{"formula": "β-InSe", "sg": "#194", "xc": "r²SCAN", "enthalpy of formation [eV per atom]": -0.7, "experiment": "InSe (R3m): formation enthalpy = -118 kJ/mol, or -0.611 eV per atom (at 298 K)"}
{"formula": "PdTl₂In", "sg": "#64", "xc": "r²SCAN", "enthalpy of formation [eV per atom]": -0.2}
{"formula": "RbScF4", "sg": "Cmcm", "xc": "r²SCAN", "enthalpy of formation [eV per atom]": -3.9}
{"formula": "antifluorite Li₂O", "xc": "r²SCAN+rVV10", "enthalpy of formation [eV per atom]": -2.0, "experiment": "formation enthalpy = -143.1 kcal/mol, or -2.068 eV/atom (298.15 K)"}
{"formula": "TlCa₄GdTh₃Br₂₃", "sg": "#6", "xc": "r²SCAN+rVV10", "enthalpy of formation [eV per atom]": -2.0}
{"formula": "CuSi₂N₃", "sg": "#36", "xc": "r²SCAN+rVV10", "enthalpy of formation [eV per atom]": -0.9}
{"formula": "monoclinic CoGeO₃", "xc": "r²SCAN+U", "enthalpy of formation [eV per atom]": -1.7}
{"formula": "Cu2BeSnTe4", "sg": "I-4", "xc": "HSE06+D3", "enthalpy of formation [eV per atom]": -0.2}
{"formula": "Li₂PtSn", "sg": "#216", "xc": "r²SCAN", "enthalpy of formation [eV per atom]": -0.7}
{"formula": "Zr₂N₂S", "sg": "#194", "xc": "HSE", "enthalpy of formation [eV per atom]": -1.9}
{"formula": "Li₂Ge(OH)₆", "sg": "#147", "xc": "r²SCAN+rVV10", "enthalpy of formation [eV per atom]": -1.5}
{"formula": "CoRuAl2", "sg": "Fm-3m", "xc": "r²SCAN", "enthalpy of formation [eV per atom]": -0.6}
{"formula": "Pr2TeF4", "sg": "R-3m", "xc": "r²SCAN+rVV10", "enthalpy of formation [eV per atom]": -3.9}
{"formula": "Sr₃Zn₂Sn₂", "sg": "#71", "xc": "r²SCAN", "enthalpy of formation [eV per atom]": -0.6}
{"formula": "Cu(NO₃)₂", "sg": "#92", "xc": "r²SCAN+U+rVV10", "enthalpy of formation [eV per atom]": -0.5, "experiment": "Cu(NO3)2 (phase not stated): formation enthalpy = -303 kJ/mol, or -0.349 eV/atom (298 K)"}
{"formula": "LaAsN₂", "sg": "#14", "xc": "r²SCAN", "enthalpy of formation [eV per atom]": -0.8}
{"formula": "K₄Ga₂O₃(O₂)₂", "sg": "#2", "xc": "r²SCAN", "enthalpy of formation [eV per atom]": -1.5}
{"formula": "SrV2F12", "sg": "P21", "xc": "r²SCAN+U+rVV10", "enthalpy of formation [eV per atom]": -3.1}
{"formula": "TlAgMg₂₃Cd₇O₃₂", "sg": "#8", "xc": "r²SCANh", "enthalpy of formation [eV per atom]": -2.3}
{"formula": "IrSi", "sg": "#198", "xc": "r²SCAN", "enthalpy of formation [eV per atom]": -0.6, "experiment": "IrSi (Pnma): formation enthalpy = -127.6 kJ/mol (powder, high-temperature mixing calorimetry)"}
{"formula": "delafossite CuAlO2", "sg": "R-3m", "xc": "r²SCAN", "enthalpy of formation [eV per atom]": -2.3}
{"formula": "RbHf₄Ta₂N₉", "sg": "#2", "xc": "r²SCAN", "enthalpy of formation [eV per atom]": -1.5}
{"formula": "SrAgScTeO6", "sg": "P21", "xc": "r²SCAN", "enthalpy of formation [eV per atom]": -2.2}
{"formula": "Nd₂Bi₂Ti₃O₁₂", "sg": "#41", "xc": "HSE", "enthalpy of formation [eV per atom]": -2.8}
{"formula": "Zn₂Ge₃O₈", "sg": "#212", "xc": "r²SCAN", "enthalpy of formation [eV per atom]": -1.8}
{"formula": "Ti₈CdB₁₄Sb", "sg": "#164", "xc": "r²SCAN", "enthalpy of formation [eV per atom]": -1.0}
{"formula": "SnGe₃S₆", "sg": "#4", "xc": "r²SCAN", "enthalpy of formation [eV per atom]": -0.4}
{"formula": "Fe3V2O8(AsO4)", "sg": "Cmcm", "xc": "r²SCAN+U", "enthalpy of formation [eV per atom]": -1.9}
{"formula": "Co₂NiAl₃", "sg": "#164", "xc": "r²SCAN", "enthalpy of formation [eV per atom]": -0.6}
{"formula": "NaCrP", "sg": "#129", "xc": "r²SCAN+rVV10", "enthalpy of formation [eV per atom]": -0.5}
{"formula": "Ba₂₄AuIn₁₅P₃₂", "sg": "#1", "xc": "HSEsol", "enthalpy of formation [eV per atom]": -0.9}
{"formula": "SrHf(BO₃)₂", "sg": "#148", "xc": "r²SCAN", "enthalpy of formation [eV per atom]": -3.2}